{"formula": "Zn3Ge", "sg": "P6_3/mmc", "xc": "PET-OMat-S (machine-learned potential)", "volume [Å³ per atom]": 16.6}
{"formula": "SnAl5Ni6", "sg": "Cmmm", "xc": "HSE06", "volume [Å³ per atom]": 12.4}
{"formula": "Al4Ga2AsSb5", "sg": "Pmm2", "xc": "MS-B86bl", "volume [Å³ per atom]": 28.7}
{"formula": "MgSnAs2O8", "sg": "C2/m", "xc": "PBEsol", "volume [Å³ per atom]": 12.4}
{"formula": "C14H22CuN4", "sg": "P-1", "case": "external pressure of 0.5 GPa", "xc": "HSE06+D3(BJ)", "remark": "doubtful: the cell isn't fully relaxed", "volume [Å³ per atom]": 8.0, "observed": "C14H22CuN4 (P-1) at ambient pressure: volume = 8.91 Å³/atom (173 K, diffraction)"}
{"formula": "PbInTlCaI6", "sg": "R3", "xc": "PET-OMat-S (machine-learned potential)", "volume [Å³ per atom]": 46.4}
{"formula": "CrW2V5", "sg": "I4/mmm", "case": "external pressure of 6 GPa", "xc": "SevenNet-0 (machine-learned potential)", "volume [Å³ per atom]": 13.4}
{"formula": "Pt3Ti2", "sg": "Cmcm", "case": "+0.8% axial strain in the [001] direction", "xc": "r²SCAN", "volume [Å³ per atom]": 15.7}
{"formula": "ordered Zr0.5Ti0.5Te2", "sg": "P2/m", "xc": "LDA", "volume [Å³ per atom]": 26.2}
{"formula": "In5AlGa2PAs7", "sg": "Pm", "xc": "HSE06", "volume [Å³ per atom]": 25.9}
{"formula": "Ni2ZnLu2", "sg": "Immm", "case": "-3% axial strain in the [100] direction", "xc": "HSE06", "volume [Å³ per atom]": 17.5}
{"formula": "ordered Cd0.4Hg0.6S", "sg": "R3m", "case": "+1.2% axial strain in the [1-100] direction", "xc": "Stillinger-Weber (force field)", "volume [Å³ per atom]": 25.1}
{"formula": "Pt6CrNb", "sg": "P-6m2", "xc": "PBEsol", "volume [Å³ per atom]": 15.0}
{"formula": "Cr2Ti3", "sg": "I4/mmm", "xc": "r²SCAN", "volume [Å³ per atom]": 14.7}
{"formula": "Ag2GeS3", "sg": "Cmc2_1", "case": "biaxial ε∥ = +0.8%, (100) plane", "xc": "PBEsol", "volume [Å³ per atom]": 21.7, "observed": "unstrained Ag2GeS3 (Cmc21): volume = 22.06 Å³/atom (diffraction)"}
{"formula": "Cu3Ca3As2Sb", "sg": "P-62m", "xc": "MACE-MPA-0 (machine-learned potential)", "volume [Å³ per atom]": 20.1}